We ran PET-OMat-S (machine-learned potential) on a neutral tin vacancy in rhombohedral lead aluminum tin oxide (PbAl2SnO6) (space group R3) (40-site supercell, all Δμ = 0 relative to the elemental phases) and found that its ΔEf is 4.9 eV.

We ran LAK on a neutral tantalum vacancy (next to 6 P) in monoclinic ordered Ta0.5Nb0.5As0.25P0.75 (space group Cm) (supercell of 24 atoms) (remark: doubtful) and found that its total spin moment ms of the cell is 0.968 Bohr magnetons.

When a two-dimensional structure of hexagonal ordered In0.5Ga0.5S0.5Se0.5 (space group P63mc) (2L) is calculated with r²SCAN (remark: doubtful), the ionisation energy is 5.5 eV.

We ran MACE-MPA-0+D3(BJ) (machine-learned potential) on rhombohedral BiSbSe3 (space group R3m) and found that its elastic constant C44 is 18.86 GPa and its Hill-averaged Poisson ratio is 0.302.

When neutral tellurium on the gallium site (site 2 of 3) in trigonal ordered In0.25Ga0.75Te0.25Se0.75 (space group P3m1) (32-atom supercell, +2% in-plane biaxial strain, (0001)-oriented in the ordered crystal's frame, pure-element reservoirs) is calculated with PET-OMAD-S (machine-learned potential) (remark: doubtful: it includes the strain energy of another functional's geometry), the ΔEf is 2.1 eV.

When Cs4HfZrBr12 (space group R-3m) is calculated with GGA-PBEsol, the crystallographic density Dx is 4.650 g/cm3, the ⟨dNN⟩ is 2.878 Å, the lattice parameter a is 7.633 Å, the length of lattice vector c is 37.37 Å and the mean nearest-neighbour distance of Br is 2.611 Å.

We ran GGA-PBE on the (11-20) surface of wurtzite BeO (13.5 Å slab) and found that its ionisation energy is 7.1 eV.

When a two-dimensional structure of triclinic MoTe4Br (space group P-1) (2L) is calculated with PBE+D3(BJ), the cleaving energy is 0.4 J/m2.

We ran GGA-PBEsol on monoclinic ordered Sn0.25Ge0.5Si0.25O2 (space group C2) and found that its mean atomic volume is 15 A^3/atom.

When a neutral selenium vacancy (site 1 of 3) in trigonal NbWSSe3 (space group P3m1) (supercell of 24 atoms) is calculated with rev-vdW-DF2 (remark: doubtful), the DOS within ~0.4 eV of EF is 0.269 states/eV per atom.

We ran HSEsol on a (100) slab of MgSiO3 (with a thickness of about 12 Å, orientation given in the ordered crystal's own axes) and found that its ionisation energy is 9.1 eV.

When the (100) surface of beta-NaFeO2-type LiGaS2 (16.4 Å slab) is calculated with BLYP (remark: doubtful: it includes the strain energy of another functional's geometry), the surface energy is 0.4 J/m2.

We ran PET-MAD-S 1.6 (machine-learned potential) on the (001) surface of C54 TiSi2 (space group Fddd) (8.6 Å film) and found that its surface energy is 2.0 J/m2.

We ran r²SCAN on Sb substituting for Si in SrSi2 (space group P4332) (1 in 16) (remark: doubtful: it includes the strain energy of another functional's geometry) and found that its substitution energy E_sub is 0.3 eV.

We ran DFT-LDA on Sb substituting for As (site 3 of 5) in Zr4As5P3 (space group Pm) (20% Sb) and found that its DOS within ~0.4 eV of EF is 0.200 states/eV per atom.

When the (110) surface of SiSe2 (space group I-42d) (6.0 Å film) is calculated with AM05, the theoretical lowest direct band-gap energy E_dir is 1.847 eV.

We ran PBE+D3(BJ) on a two-dimensional structure of epsilon-InSe (space group P-6m2) (2L) and found that its E_vac − E_CBM is 4.6 eV. Measurements on InSe (layered, R3m) find an electron affinity of 4.45 eV (few layers).

We ran MACE-MPA-0 (machine-learned potential) on a zinc-on-gallium substitution (site 1 of 3) in monoclinic ordered Ga0.5Al0.5N (space group Cm) (site fraction 1/9) and found that its substitution energy E_sub is 1.4 eV.

We ran PET-OMat-S (machine-learned potential) on tetragonal ordered AgI0.5Br0.5 (space group P4/nmm) and found that its E_form is -0.4 eV/atom.

We ran WC on a tantalum-on-molybdenum substitution (site 3 of 3) in monoclinic W2Mo5 intermetallic (space group C2/m) (site fraction 1/20) (remark: doubtful: it includes the strain energy of another functional's geometry) and found that its substitution energy E_sub is -0.6 eV.

When the (11-20) surface of hexagonal ordered Ta0.5Nb0.5C (space group P-6m2) (3.7 Å slab) is calculated with GGA-PBE (remark: doubtful: it includes the strain energy of another functional's geometry), the surface energy is 2.1 J/m2.

When a selenium-on-bromine substitution in vacancy-ordered double perovskite Cs2SnBr6 (space group Fm-3m) (dopant: Se, 16.7%) is calculated with revPBE+D3(BJ), the theoretical largest spacing between adjacent energy levels near the Fermi level is 1.940 eV and the theoretical E_LUMO − E_HOMO is 0.000 eV.

We ran GGA-PBE on cubic barium titanium tin oxide (Ba2TiSnO6) (space group Fm-3m) and found that its crystallographic density Dx is 6.477 g/cm3, its ⟨dNN⟩ is 2.187 Å, its lattice parameter a is 8.198 Å and its average nearest-neighbor distance around Ba (CN = 4) is 2.899 Å.

We ran GGA-PBE on triclinic In3NAsSb (space group P1) and found that its theoretical band gap Eg is 0.0 eV.

We ran GGA-PBEsol on the (100) surface of Hf5ZrN6 (space group C2/m) (6.8 Å film) and found that its surface energy is 1.7 J/m2.

We ran rVV10 on a two-dimensional structure of rhombohedral CdGeSe3 (space group R3m) (3L) (remark: doubtful) and found that its vacuum work function is 6.4 eV.

When a silver-on-silicon substitution in cubic HfSiO4 (space group F-43m) (site fraction 1/4) is calculated with GGA-PBE, the average distance from the dopant site to its 4 nearest neighbors is 1.960 Å.

When a sheet of alpha-SnS (space group Pnma) (2 layers) is calculated with HSE, the ionisation energy is 4.9 eV. Measurements on SnS (Pnma) find an ionisation energy of 4.71 eV (single crystal, 300 K, XPS).

When an iodine-on-selenium substitution in trigonal MoTaS3Se (space group P3m1) (site fraction 1/4) is calculated with optB88-vdW, the DOS within ~0.4 eV of EF is 0.368 states/eV per atom.

We ran LDA (VWN) on the (111) surface of cubic MoIr3 intermetallic (space group Pm-3m) (11.1 Å slab) (remark: doubtful: it includes the strain energy of another functional's geometry) and found that its surface energy is 2.8 J/m2.

When a neutral Si interstitial in Sn2Ge3Si3 (space group Pm) (32-atom cell) is calculated with GGA-PBEsol, the DOS within ~0.4 eV of EF is 0.128 states/eV per atom.

When stishovite (SiO2) is calculated with r²SCAN, the theoretical band gap Eg is 5.7 eV. In experiments on SiO2 (P42/mnm), the optical gap is 8.75 eV (single crystal, 290 K, optical absorption threshold).